Hg5O4Br2 (space group Ibam), In substituting for Hg (site 1 of 3), 1 in 20
functional: GGA-PBEsol
remark: doubtful: two programs disagree under PBEsol
substitution energy E_sub: -2.35 eV

(100)-oriented PdAuAg surface (space group C2), 6.9 Å slab
functional: r²SCAN
avg. NN distance rNN: 2.810 Å
height difference between the highest and lowest nuclei in the film: 4.808 Å
separation of the closest pair of atoms: 2.767 Å

BeTe (space group F-43m), Fe substituting for Be, 1 in 16
functional: r²SCAN
total spin magnetic moment of the cell: 4 μ_B
largest atomic spin magnetic moment: 3.391 μ_B

La2Rh3Ge (space group P63/mmc)
functional: GGA-PBEsol
electronic DOS in a window of about ±0.4 eV centered on the Fermi energy: 0.656 states/eV per atom

(100)-oriented Au2ZnAl2 surface (space group Pmmn), 10.7 Å slab
functional: LDA
work function φ: 4.85 eV

MgHgZn4Te6 (space group Cm), point defect Hg_i[0], 36-atom supercell, referenced to the pure elements
functional: r2SCAN+SOC
remark: doubtful: it includes the strain energy of another functional's geometry
energy of formation: 1.34 eV

SrLaO (space group P-1)
functional: HSE
electronic DOS in a window of about ±0.4 eV centered on the Fermi energy: 0.679 states/eV per atom

CsLiCdO2 (space group C2/m)
functional: SevenNet-l3i5 (machine-learned potential)
bulk elastic modulus: 39 GPa

(100)-oriented CsCo2P2 surface (space group I4/mmm), 5.5 Å slab
functional: GGA-PBEsol
work function φ: 3.64 eV

MnFe3Se4 (space group P-42m)
functional: r²SCAN
remark: doubtful: the cells may be in different spin or electronic states, so their differences needn't come from the stated change
electronic DOS in a window of about ±0.4 eV centered on the Fermi energy: 0.756 states/eV per atom
spin polarisation near the Fermi level: 29.72 %

BaFeS2O8 (space group P-3), point defect Fe_i[0], 36-atom host supercell
functional: GGA-PBEsol
total spin magnetic moment of the cell: 16 μ_B
largest atomic spin magnetic moment: 3.463 μ_B

In3AlO6 (space group P-6m2), (11-20) surface, 3.4 Å film
functional: r²SCAN
specific surface energy: 0.97 J/m2

Ca3Mg4Y2, (0001)-oriented slab, about 10 Å thick, orientation given in the ordered crystal's axes, with barium in place of the outermost calcium
functional: HSE
calculated VBM–CBM gap: 0.00 eV

Nb14PtSn (space group Cmmm)
functional: r²SCAN
formation energy: -0.13 eV atom⁻¹

NaLaTi2O6 (space group R3)
functional: GGA-PBEsol
calculated largest eigenvalue gap in the neighborhood of the Fermi level: 2.333 eV
calculated HOMO-LUMO gap: 2.333 eV

Mg2TiRh4In (space group P4/mmm), point defect V_Rh[0], 32-atom host supercell
functional: GGA-PBEsol
electronic DOS in a window of about ±0.4 eV centered on the Fermi energy: 0.307 states/eV per atom

NbAs2 (space group C2/m), point defect Ni_As (8-fold site), on 1 of 24 sublattice sites
functional: HSE
calculated HOMO-LUMO gap: 0.000 eV

IrSn2 (space group Fm-3m), point defect Co_Sn, on 1 of 16 sublattice sites
functional: r²SCAN
a-axis length: 6.329 Å
mean dopant-site bond length (CN = 4): 2.702 Å
relative change in volume per atom: -1.522 %

NbPt4Pd2, (110)-oriented slab, approximately 11 Å thick, indexed in the unit cell of the ordered structure
functional: GGA-PBEsol
electronic DOS in a window of about ±0.2 eV centered on the Fermi energy: 0.730 states/eV per atom

Sc4Cu3AgO8 (space group Imm2)
functional: GGA-PBEsol
atomic volume: 12.8 Å^3/atom

corundum-type V2O3 (space group R-3c), point defect H_O, on 1 of 24 sublattice sites
functional: r²SCAN
a-axis length: 4.988 Å
unit cell dimension c: 13.96 Å
mean dopant-site bond length (CN = 4): 2.038 Å
relative change in volume per atom: 0.176 %

K2Li2ZrTe4 (space group C2), point defect Sb_Zr, on 1 of 4 sublattice sites
functional: DD-RSH-CAM
remark: doubtful
calculated largest eigenvalue gap in the neighborhood of the Fermi level: 1.302 eV

(001)-oriented CsTl2NbTe4 surface (space group I-42m), 9.0 Å slab
functional: HSE
calculated minimum vertical band gap: 2.481 eV

Sc3InGaN5 (space group R3m), Cd substituting for In, 1 in 4
functional: PET-OMat-S (machine-learned potential)
substitution energy E_sub: 1.17 eV

(001)-oriented Y2Ta2C3 surface (space group C2/m), 5.4 Å slab
functional: r²SCAN
work function φ: 3.94 eV

TiNi3Ge2 (space group P63/mmc), point defect Si_Ge, on 1 of 12 sublattice sites
functional: r²SCAN
a-axis length: 3.995 Å
unit cell dimension c: 10.85 Å
mean dopant-site bond length (CN = 10): 2.523 Å
relative change in volume per atom: -0.499 %

(10-11)-oriented Ag3CuIn3 surface (space group P63/mmc), 7.6 Å slab
functional: PET-OMAD-S (machine-learned potential)
specific surface energy: 0.84 J/m2

V3WAl2C2 (space group P3m1), point defect Mo_V (site 3 of 3), on 1 of 12 sublattice sites
functional: r2SCAN+rVV10
electronic DOS in a window of about ±0.4 eV centered on the Fermi energy: 0.550 states/eV per atom

NiAs-type SnCu, point defect Ti_Sn, on 1 of 16 sublattice sites
functional: r2SCAN+D3(BJ)
electronic DOS in a window of about ±0.4 eV centered on the Fermi energy: 0.369 states/eV per atom
spin polarisation near the Fermi level: 9.51 %
total spin magnetic moment of the cell: 1.578 μ_B
largest atomic spin magnetic moment: 1.093 μ_B

La9Co2Sn3 (space group P-3m1), neutral La vacancy (13-fold site), 28-atom cell
functional: r²SCAN
electronic DOS in a window of about ±0.4 eV centered on the Fermi energy: 0.751 states/eV per atom

(010)-oriented MnP-type IrSi surface (space group Pnma), 8.1 Å slab
functional: HSE
work function φ: 5.03 eV
experimental value: IrSi (Pnma): work function = 5.08 eV (photoemission in UHV)

zinc-blende GaSb (space group F-43m), Na substituting for Ga, 1 in 16
functional: HSE
calculated largest eigenvalue gap in the neighborhood of the Fermi level: 0.425 eV
calculated HOMO-LUMO gap: 0.000 eV
experimental value: undoped GaSb (zincblende, F-43m): band gap = 0.75 eV (300 K, direct)